Within PBEsol+DMFT at 600 K, La2MnTiO6 (space group P21/c) is found to have a magnetic ions' share of the states at the poorer edge of the gap by DMFT, taken as 0 if there is no gap or a wide band sets it of 0.00 %.
NaGeSbTe3 (space group P3m1) was studied in r2SCAN+rVV10, where its magnetic moment equals 0.00 μB/atom.
Within DD-r2SCANH with spin-orbit coupling, BaSrMgWO6 (space group F-43m) is found to have a theoretical band gap of 5.26 eV.
Within r2SCAN, C15 TiCo2 is found to have a formation energy of -0.22 eV/atom.
LaZn2PN4 (space group I-42m) was studied in r2SCAN+rVV10, where its volume equals 11.8 Å³/atom.
Within r2SCAN+rVV10, MnO (space group I-4m2) is found to have a bulk modulus of 123 GPa. In the lab, MnO (Fm-3m) shows a bulk modulus of 154 GPa.
ScMnSi2 (space group Pbam) was studied in r2SCAN, where its density equals 4.36 g/cm³, its energy above competing phases equals 7 meV/atom, its cohesive energy equals 4.74 eV/atom and its states at Fermi level equals 0.29 per eV per atom.
Within r2SCAN, Li2Mo3S4 (space group P1) is found to have a formation energy of -1.08 eV/atom.
SrV4O10 (space group P-1) was studied in r2SCAN+U, where its bulk modulus equals 100 GPa.
C6H4BO2Br (space group C2/c) was studied in r2SCAN+rVV10, where its volume equals 11.5 Å³/atom. Experiment gives C6H4BO2Br (C2/c) a volume of 12.09 Å³/atom (120 K, diffraction).
Within PBEsol, Mg2Ni7 (space group C2/m) is found to have a bulk modulus of 151 GPa.
Within r2SCAN, the Ti3MoGa2(10-13) surface (space group P-3m1) is found to have a surface energy of 2.25 J/m2.
Pt2TlBi (space group P-6m2) was studied in HSE06 with spin-orbit coupling, where its narrowing of HSE06's band gap by spin-orbit coupling equals 0.00 eV and its band gap by HSE06 without spin-orbit coupling equals 0.00 eV.
Within r2SCAN, the Li2Sr3Sc2O5S2(105) surface (space group I4/mmm) (remark: may be polar) is found to have a surface energy of 1.08 J/m2.
P2S3 (space group C2/m) was studied in r2SCAN+rVV10, where its magnetic moment equals 0.00 μB/atom.
Ni2HfSi (space group Pnma) was studied in r2SCAN, where its formation energy equals -0.77 eV/atom.
Cs2NaTlF6 (space group Fm-3m) was studied in r2SCAN, where its bulk modulus equals 39 GPa.
perovskite YFeO3 was studied in HSE06 fit to orders, Monte Carlo (remark: classical, and 682 K with the quantum factor), where its Néel temperature by the fit to orders in HSE06 equals 487 K. When it is measured, the Néel temperature is 640 K.
Within r2SCAN, MnZnGe (space group P4/nmm) is found to have a volume of 15.5 Å³/atom.
the MgRh2P(101) surface (space group Pnma) was studied in r2SCAN, where its surface energy equals 1.50 J/m2.
Within r2SCAN, the (331) surface of Pd7Zn (space group Fm-3m) is found to have a surface energy of 1.71 J/m2.
Within PBEsol+DMFT at 600 K with a fixed double counting, quaternary Heusler MnFeCoGe is found to have a magnetic ions' share of the states at the poorer edge of the gap by DMFT, taken as 0 if there is no gap or a wide band sets it of 0.00 %.
Within r2SCAN, Ba5V5O14 (space group P-3m1) is found to have a density of 5.57 g/cm³, an energy above competing phases of -2 meV/atom and a cohesive energy of 6.03 eV/atom.
Within r2SCAN, the Fe4AlGe(31-2) surface (space group C2/m) is found to have a surface energy of 1.62 J/m2.
Within r2SCAN, the (130) surface of Ti3IrO (space group Cmcm) is found to have a work function of 4.05 eV.
GaVO4 (space group P-1) was studied in r2SCAN, where its density equals 5.24 g/cm³ and its cohesive energy equals 5.44 eV/atom.
The (11-20) surface of W7Mo (space group R-3m) was studied in r2SCAN, where its surface energy equals 3.46 J/m2.
Within r2SCAN, Ba2Ti6O13 (space group C2/m) is found to have a largest atomic moment of 0.28 μB, a magnetisation of 0.00 T and a lead of parallel spins over the best other order of -13 meV per magnetic atom.
Within r2SCAN+rVV10, In2GeBi2 (space group P-1) is found to have a density of 8.47 g/cm³, an energy above competing phases of 144 meV/atom, a cohesive energy of 2.78 eV/atom and a states at Fermi level of 0.39 per eV per atom.
Within HSE06, Fe2Al4O9 (space group P-3c1) is found to have a Young's modulus in HSE06 of 335 GPa, a shear modulus of 131.7 GPa, a bulk modulus of 245 GPa and a shear modulus of the softest plane and direction of 106.1 GPa.
S (space group R-3) was studied in r2SCAN+rVV10, where its density equals 2.31 g/cm³, its energy above competing phases equals 39 meV/atom and its cohesive energy equals 3.01 eV/atom. Experimentally, it has a density of 2.14 g/cm³ (epsilon rhombohedral (S6 rings)). Experimentally, S (Fddd) has a cohesive energy of 276.98 kJ/mol (atomisation enthalpy from standard state).
Within r2SCAN, Ca3Ga3N5 (space group P-1) is found to have a shear modulus of 51 GPa and a Young's modulus of 132 GPa.